compound & space group & case & measured & functional & remark & calculated band gap [eV] \\
\hline
rhombohedral ordered Na$_{0.5}$Li$_{0.5}$NbO$_3$ & R3 & - & - & PBE0@PBE & - & 5.8 \\
monoclinic KLaSiS$_4$ & P2$_1$/m & -1.2% biaxial strain in the (001) plane & - & TPSS & - & 2.7 \\
antiperovskite ZnCNi$_3$ & - & on the lattice of MgCNi3 & - & r²SCAN & - & 0.0 \\
tin copper oxide (SnCuO$_2$) & - & two-dimensional (2D) nanosheet & - & revPBE+D3(BJ) & - & 0.0 \\
trigonal CdSiNSb & P3m1 & at 0.5 GPa & - & PBE0 & - & 0.9 \\
trigonal hafnium(IV) silicate & P-3m1 & - & HfSiO4 (amorphous): band gap = 6.0 eV & HSE06@PBE & - & 5.4 \\
Sr2CoMnO5 & P4/mmm & +2.4% uniaxial strain along [001], other dimensions held & - & BLYP & - & 0.0 \\
trigonal NbWS$_2$Se$_2$ & P3m1 & -2.4% biaxial strain in the (0001) plane, other dimensions held & - & GGA-PBE & - & 0.0 \\
2H-silver cobaltite & P6$_3$/mmc & +1.5% biaxial strain in the (0001) plane & - & HSE & doubtful: the step to a band edge, which was taken from another method's bands, may not hold here & 2.6 \\
hexagonal lanthanum sesquioxide & P6/mmm & +2% biaxial strain in the (0001) plane, other dimensions held & unstrained La2O3 (P-3m1): band gap = 5.4 eV (single crystal, optical absorption edge) & HSE06@PBE & - & 3.1 \\
MnRuCo2Pb2 & P-3m1 & - & - & r²SCAN & - & 0.0 \\
monoclinic ordered Hf$_{0.5}$Zr$_{0.5}$GeO$_4$ & Pm & on the lattice of HfZrTi2O8 & - & GGA-PBE & - & 3.1 \\
orthorhombic tungsten molybdenum oxide (W$_2$MoO$_9$) & Cmmm & +3.38% shear strain between [001] and [100] & - & GGA-PBEsol & - & 0.2 \\
ordered PtSe$_{0.5}$Te$_{0.5}$ & - & two-dimensional (2D) nanosheet & - & HSEsol & - & 0.0 \\
Li2MgNb2O7 & I4/mmm & - & - & HSE06@PBE & - & 3.4 \\
tin molybdenum selenide (SnMoSe$_4$) & - & two-dimensional (2D) nanosheet, +0.8% uniaxial strain in its plane, at right angles to a shortest lattice vector & - & GGA-PBE & - & 0.0 \\